Task: estimate the DFT (PBEsol) result for cubic MnNi2Al intermetallic (Fm-3m, cubic) (-1.5% [001] uniaxial strain).
Answer: mass per unit volume 7.115 g/cm³, nearest-neighbor distance averaged over all atoms 2.472 Å, shortest Al nearest-neighbour distance 2.472 Å, maximum first-shell bond length around aluminum 2.472 Å and average lateral strain 0.687 %

Q: What does PBE+D3(BJ) give for trigonal SnPtTe4 (tin platinum telluride) (P-3m1, trigonal)?
A: The mass per unit volume is 8.423 g/cm³, the nearest-neighbor distance averaged over all atoms is 2.856 Å, the cell length a is 4.114 Å, the lattice parameter c is 11.08 Å and the mean bond length between the Te site and its 3 nearest neighbours is 2.856 Å.

Q: What does DFT (r2SCAN) give for HfZr3Se8 (Cmmm)?
A: The mass per unit volume is 6.368 g/cm³, the nearest-neighbor distance averaged over all atoms is 2.800 Å, the b-axis lattice constant is 13.20 Å and the mean bond length between the Se site and its 4 nearest neighbours is 2.847 Å.

Task: estimate the DFT (PBE) result for monoclinic NaFeO2 (sodium ferrite) (C2/m, monoclinic).
Answer: mass per unit volume 4.236 g/cm³, nearest-neighbor distance averaged over all atoms 2.128 Å, cell length a 5.373 Å, b-axis lattice constant 3.013 Å, lattice parameter c 5.667 Å and angle β between the conventional lattice vectors a and c 108.7 °
As measured, NaFeO2 (phase not stated) has a density of 4.05 g/cm³.

Q: What does DFT (PBEsol) give for orthorhombic TiV2Si6 (titanium vanadium silicide) (C222, orthorhombic)?
A: The mass per unit volume is 4.556 g/cm³, the nearest-neighbor distance averaged over all atoms is 2.488 Å, the cell length a is 4.591 Å, the b-axis lattice constant is 7.920 Å, the lattice parameter c is 6.380 Å and the mean bond length between the V site and its 10 nearest neighbours is 2.588 Å.

Q: What does DFT (PBEsol) give for tetragonal LiTiCo6C2 (lithium titanium cobalt carbide) (P4/mmm, tetragonal)?
A: The mass per unit volume is 7.057 g/cm³, the nearest-neighbor distance averaged over all atoms is 1.994 Å, the cell length a is 3.698 Å, the lattice parameter c is 7.442 Å and the mean bond length between the Li site and its 12 nearest neighbours is 2.666 Å.

Task: estimate the DFT (LDA) result for cubic MnAu intermetallic (Pm-3m, cubic).
Answer: mass per unit volume 14.17 g/cm³, nearest-neighbor distance averaged over all atoms 2.677 Å, cell length a 3.091 Å and mean bond length between the Au site and its 8 nearest neighbours 2.677 Å
Measurements on it find a = 3.255 Å (β, CsCl type).

Q: What does DFT (r2SCAN) give for orthorhombic LaHfNO2 (I212121, orthorhombic)?
A: The mass per unit volume is 8.747 g/cm³, the nearest-neighbor distance averaged over all atoms is 2.169 Å, the cell length a is 5.844 Å, the b-axis lattice constant is 5.848 Å, the lattice parameter c is 8.074 Å and the mean bond length between the Hf site and its 6 nearest neighbours is 2.115 Å.

Task: estimate the DFT (PBE) result for orthorhombic barium chloride (Pnma, orthorhombic).
Answer: mass per unit volume 3.797 g/cm³, nearest-neighbor distance averaged over all atoms 3.134 Å, cell length a 7.960 Å, b-axis lattice constant 4.809 Å, lattice parameter c 9.515 Å and avg. 1NN shell distance (Cl site) 3.171 Å
When it is measured, the density is 3.86 g/cm³ (orthorhombic, 298 K) and a = 7.878, b = 4.736, c = 9.436 Å (polycrystal, 295 K, X-ray diffraction, on the paper's own axes).

Q: What does DFT (PBEsol) give for trigonal TaWC (tantalum tungsten carbide) (P3m1, trigonal)?
A: The mass per unit volume is 16.14 g/cm³, the nearest-neighbor distance averaged over all atoms is 2.133 Å, the cell length a is 3.073 Å, the lattice parameter c is 4.741 Å and the mean bond length between the Ta site and its 3 nearest neighbours is 2.163 Å.

Q: What does DFT (PBE) give for AlSi3 (P-6m2)?
A: The mass per unit volume is 3.095 g/cm³, the nearest-neighbor distance averaged over all atoms is 2.726 Å, the cell length a is 2.776 Å, the lattice parameter c is 8.943 Å and the mean bond length between the Al site and its 12 nearest neighbours is 2.784 Å.

Q: What does DFT (PBE) give for rhombohedral CdSnAsBi (R3m, rhombohedral)?
A: The mass per unit volume is 6.293 g/cm³, the nearest-neighbor distance averaged over all atoms is 2.724 Å, the cell length a is 4.578 Å, the lattice parameter c is 22.47 Å and the mean bond length between the As site and its 4 nearest neighbours is 2.656 Å.

Q: What does DFT (PBEsol) give for CuInS2 (P63/mmc)?
A: The mass per unit volume is 4.482 g/cm³, the nearest-neighbor distance averaged over all atoms is 2.235 Å, the cell length a is 3.859 Å, the lattice parameter c is 13.93 Å and the mean bond length between the In site and its 6 nearest neighbours is 2.618 Å.
In experiments on CuInS2 (chalcopyrite, I-42d), the density is 4.75 g/cm³.

Task: estimate the DFT (PBE) result for Rb3NaLi4S4 (P-43m).
Answer: mass per unit volume 2.208 g/cm³, nearest-neighbor distance averaged over all atoms 2.914 Å, cell length a 6.893 Å and mean bond length between the Rb site and its 4 nearest neighbours 3.066 Å

Q: What does DFT (PBEsol) give for AuBiIn (F-43m)?
A: The mass per unit volume is 11.10 g/cm³, the nearest-neighbor distance averaged over all atoms is 2.935 Å, the cell length a is 6.779 Å and the mean bond length between the Bi site and its 4 nearest neighbours is 2.935 Å.

Task: estimate the DFT (PBEsol) result for Si (Pm-3m).
Answer: mass per unit volume 2.928 g/cm³, nearest-neighbor distance averaged over all atoms 2.516 Å, cell length a 2.516 Å and mean bond length between the Si site and its 3 nearest neighbours 2.516 Å
In the lab, Si (Fd-3m) shows a density of 2.3 g/cm³ (bulk).

Q: What does DFT (PBEsol) give for Na3AsS3 (R3c)?
A: The mass per unit volume is 2.630 g/cm³, the nearest-neighbor distance averaged over all atoms is 2.510 Å, the cell length a is 11.36 Å, the lattice parameter c is 8.139 Å and the mean bond length between the Na site and its 3 nearest neighbours is 2.822 Å.
Experiment gives Na3AsS3 (P213) a density of 2.47 g/cm³.

Task: estimate the rev-vdW-DF2 result for rhombohedral Pb3NbPO8 (R3m, rhombohedral).
Answer: mass per unit volume 7.455 g/cm³, nearest-neighbor distance averaged over all atoms 1.868 Å, cell length a 5.754 Å, lattice parameter c 20.35 Å and mean bond length between the Nb site and its 4 nearest neighbours 1.843 Å

Task: estimate the DFT (PBEsol) result for tetragonal Ti2NiCu intermetallic (P4/mmm, tetragonal).
Answer: mass per unit volume 6.691 g/cm³, nearest-neighbor distance averaged over all atoms 2.587 Å, cell length a 2.984 Å, lattice parameter c 6.077 Å and mean bond length between the Ni site and its 8 nearest neighbours 2.574 Å

Task: estimate the DFT (PBEsol) result for orthorhombic FePtB2 (iron platinum boride) (Amm2, orthorhombic).
Answer: mass per unit volume 12.25 g/cm³, nearest-neighbor distance averaged over all atoms 2.016 Å, cell length a 3.164 Å, b-axis lattice constant 3.112 Å, lattice parameter c 7.506 Å and mean bond length between the Pt site and its 7 nearest neighbours 2.265 Å

Task: estimate the DFT (r2SCAN) result for K2SnF6 (Fm-3m).
Answer: mass per unit volume 3.486 g/cm³, nearest-neighbor distance averaged over all atoms 2.196 Å, cell length a 8.398 Å and mean bond length between the Sn site and its 6 nearest neighbours 1.975 Å

Task: estimate the DFT (r2SCAN) result for cubic BaSrZrNbO6 (F-43m, cubic).
Answer: mass per unit volume 5.981 g/cm³, nearest-neighbor distance averaged over all atoms 2.209 Å, cell length a 8.247 Å and mean bond length between the Zr site and its 6 nearest neighbours 2.101 Å

Task: estimate the DFT (PBE) result for orthorhombic Al2O3 (aluminum oxide) (Pnma, orthorhombic).
Answer: mass per unit volume 4.027 g/cm³, nearest-neighbor distance averaged over all atoms 1.881 Å, cell length a 6.972 Å, b-axis lattice constant 2.693 Å, lattice parameter c 8.955 Å and mean bond length between the Al site and its 7 nearest neighbours 2.039 Å
In experiments on Al2O3 (phase not stated), the density is 3.98 g/cm³ (single crystal, whisker).

Task: estimate the DFT (PBEsol) result for monoclinic TiWGe2Si2 (C2, monoclinic).
Answer: mass per unit volume 8.341 g/cm³, nearest-neighbor distance averaged over all atoms 2.541 Å, cell length a 4.749 Å, b-axis lattice constant 8.418 Å, lattice parameter c 4.918 Å and angle β between the conventional lattice vectors a and c 118.7 °

Q: What does DFT (PBE) give for cubic perovskite SrNbO3 (Pm-3m)?
A: The mass per unit volume is 5.658 g/cm³, the nearest-neighbor distance averaged over all atoms is 2.200 Å, the cell length a is 4.063 Å and the mean bond length between the Nb site and its 6 nearest neighbours is 2.031 Å.
When SrNbO3 (Pm-3m) is measured, a = 4.023 Å (cubic perovskite).

Task: estimate the DFT (PBEsol) result for rhombohedral KRbCo2O3 (potassium rubidium cobalt oxide) (R-3m, rhombohedral) (remark: not the ground state).
Answer: mass per unit volume 2.992 g/cm³, nearest-neighbor distance averaged over all atoms 2.092 Å, cell length a 5.915 Å, lattice parameter c 15.96 Å and mean bond length between the Co site and its 3 nearest neighbours 1.740 Å

Q: What does PBE+D3(BJ) give for monoclinic ZrPtS4 (zirconium platinum sulfide) (P2/m, monoclinic)?
A: The mass per unit volume is 5.829 g/cm³, the nearest-neighbor distance averaged over all atoms is 2.449 Å, the cell length a is 5.625 Å, the b-axis lattice constant is 3.609 Å, the lattice parameter c is 5.825 Å and the angle β between the conventional lattice vectors a and c is 92.91 °.

Q: What does DFT (PBEsol) give for SnCo3O4 (P3m1)?
A: The mass per unit volume is 5.992 g/cm³, the nearest-neighbor distance averaged over all atoms is 1.940 Å, the cell length a is 3.148 Å, the lattice parameter c is 11.61 Å and the mean bond length between the Co site and its 4 nearest neighbours is 1.907 Å.

Task: estimate the DFT (PBEsol) result for orthorhombic Ta2AgAl intermetallic (Pmmm, orthorhombic).
Answer: mass per unit volume 12.39 g/cm³, nearest-neighbor distance averaged over all atoms 2.728 Å, cell length a 2.842 Å, b-axis lattice constant 4.239 Å, lattice parameter c 5.528 Å and mean bond length between the Ag site and its 12 nearest neighbours 2.881 Å

Q: What does DFT (r2SCAN) give for Cd2TiSiO6 (Fm-3m)?
A: The mass per unit volume is 6.493 g/cm³, the nearest-neighbor distance averaged over all atoms is 1.956 Å, the cell length a is 7.404 Å and the mean bond length between the Cd site and its 12 nearest neighbours is 2.619 Å.

Q: What does DFT (PBE) give for Cd4SSeTe2 (C2/m)?
A: The mass per unit volume is 6.721 g/cm³, the nearest-neighbor distance averaged over all atoms is 2.856 Å, the cell length a is 13.93 Å, the b-axis lattice constant is 4.115 Å, the lattice parameter c is 7.144 Å and the angle β between the conventional lattice vectors a and c is 99.94 °.

Task: estimate the DFT (r2SCAN) result for SiGe (R-3m).
Answer: mass per unit volume 3.910 g/cm³, nearest-neighbor distance averaged over all atoms 2.394 Å, cell length a 3.925 Å, lattice parameter c 19.23 Å and mean bond length between the Ge site and its 4 nearest neighbours 2.418 Å